Simulation summary

Formula	Space group	Case	Functional	Remark	Result	expt.
corundum-type In₂O₃	R3̄c	(0001) facet, t_film = 4.8 Å	PBE	doubtful: it includes the strain energy of another functional's geometry	surface energy 1.28 J/m^2	-
Mg2Ag	I4/mmm	-	SevenNet-0 (machine-learned potential)	without LO-TO splitting	highest Γ-point phonon frequency 233 cm⁻¹	-
ordered HfS₀.₅Se₁.₅	Pm	two-dimensional (2D) nanosheet, 3 layers thick	r2SCAN+D3(BJ)	doubtful	CBM depth below vacuum 5.14 eV	-
Nb₂RuPt	P4/mmm	-	LDA	-	computed energy gap 0.00 eV	-
ordered Bi₂S₂.₅Te₀.₅	C2/m	-	PET-OMat-S+D3(BJ) (machine-learned potential)	-	Voigt–Reuss–Hill shear modulus 18.83 GPa; isotropic Young's modulus in the Voigt–Reuss–Hill (VRH) scheme 47.91 GPa; highest Gamma-point phonon wavenumber of the calculated cell 255.9 cm⁻¹	-
tetragonal SnF₂	-	indium on the tin site, 25% In doping	PBE0@PBE	doubtful	computed largest gap near E_F 2.003 eV	-
tetragonal KHF₂	-	-	RPBE	-	V/N 15.5 Å^3/atom	volume 13.68 Å³/atom (diffraction)
IrPd₂NiGe₂	P4/nmm	indium on the palladium site (9-fold site), 25% In doping	PBE	-	density of states within about 0.4 eV of the Fermi energy 0.370 states/eV per atom	-
In₄GaP₃Sb₂	R3m	(112̄0) facet, t_film = 6.4 Å	PBEsol	-	surface energy 0.50 J/m^2	-
wurtzite InP	-	neutral phosphorus interstitial, 36-atom supercell	PBEsol	doubtful: the moment doesn't fit the electron count, so bands are partly filled on this k-mesh	net μ_spin per cell 0.674 μ_B; largest atomic spin magnetic moment 0.092 μ_B	-
C2GeSi5	Cm	(010) surface, 3.5 Å film	PET-OMat-S (machine-learned potential)	-	surface energy 1.02 J/m^2	-
3R-MoS₂	-	-	PET-OMat-S+D3(BJ) (machine-learned potential)	-	V/N 17.5 Å^3/atom	volume 17.61 Å³/atom (diffraction)
vacancy-ordered double perovskite Cs2SnCl6	Fm-3m	(110) surface, 7.3 Å film	HSE06@PBE	-	computed energy gap 4.33 eV	bulk Cs2SnCl6 (Fm-3m): optical gap 4.53 eV (powder, diffuse reflectance)
ordered PtGe₀.₅Si₀.₅	P2₁/m	(010) facet, t_film = 3.6 Å	revPBE	-	computed energy gap 0.00 eV	-
AlSb	Cmcm	(100) facet, t_film = 8.2 Å	PBEsol	-	work function Φ 4.59 eV	AlSb (zincblende, F-43m): work function 4.86 eV
Ba₂LaCu₂TaO₈	P4/mmm	-	PBEsol	-	unit-cell edge length a 3.956 Å; c 11.90 Å	a = 3.967, c = 12.052 Å (diffraction)
Sc₂InAlN₄	R3̄m	(112̄0) facet, t_film = 4.7 Å	LDA	-	CBM depth below vacuum 3.50 eV	-
SnGe2CSi8	Cm	-	GFN1-xTB (tight binding)	-	density of states within about 0.4 eV of the Fermi energy 0.152 states/eV per atom; highest Gamma-point phonon wavenumber of the calculated cell 618.3 cm⁻¹	-
ordered In₀.₅Ga₀.₅Se	C2/m	two-dimensional (2D) nanosheet, 4 layers thick	PBE+D3(BJ)	-	energy of cleavage 0.47 J/m^2	-
HfNbC₂	R3̄m	-	PBEsol	-	V/N 11.6 Å^3/atom	-
ThSiO4	I41/amd	(110) surface, 5.0 Å film	PBEsol	-	CBM depth below vacuum 2.99 eV	-
Zr₃Si₂	-	slab cut parallel to the (100) plane, slab thickness of about 11 Å	WC	-	density of states within about 0.2 eV of the Fermi energy 0.993 states/eV per atom	-
PbZr₃O₈	Cmmm	-	PBEsol	-	computed energy gap 1.46 eV	-
CaCd₃	Pm3̄m	(111) facet, t_film = 10.5 Å	PBEsol	-	density of states within about 0.2 eV of the Fermi energy 0.601 states/eV per atom	-
TiNbB2	Amm2	neutral B vacancy (site 2 of 2), 28-atom cell	AM05	-	density of states within about 0.4 eV of the Fermi energy 0.475 states/eV per atom	-
CoCuAl₂	Pmn2₁	(100) facet, t_film = 8.3 Å	PBE	-	density of states within about 0.2 eV of the Fermi energy 0.392 states/eV per atom	-
Ga₄Al₄N₄AsP₃	R3m	-	AM05	doubtful: it includes the strain energy of another functional's geometry	formation energy -0.37 eV/atom	-
Cs₂HgO₂	I4/mmm	neutral missing cesium atom, 25-atom supercell at -2% equibiaxial strain parallel to (001), pure elements as reservoirs	MACE-MPA-0 (machine-learned potential)	-	formation energy E_f 2.11 eV	-
ordered Ge₀.₂Si₀.₈	Cm	phosphorus on the silicon site (site 6 of 8), 1 in every 24 substituted	PBE	-	substitution energy E_sub 0.32 eV	-
Nb	I4/mmm	+1.5% biaxial strain in the (001) plane	PBEsol	-	unit-cell edge length a 3.319 Å; c 3.214 Å	-
InAl2Sb3	P3m1	(11-20) surface, 9.0 Å film	r2SCAN	-	CBM depth below vacuum 3.95 eV	-
SiSb₂O₇	P6₃/m	-	PBE+D2	doubtful: it includes the strain energy of another functional's geometry	formation energy -1.47 eV/atom	-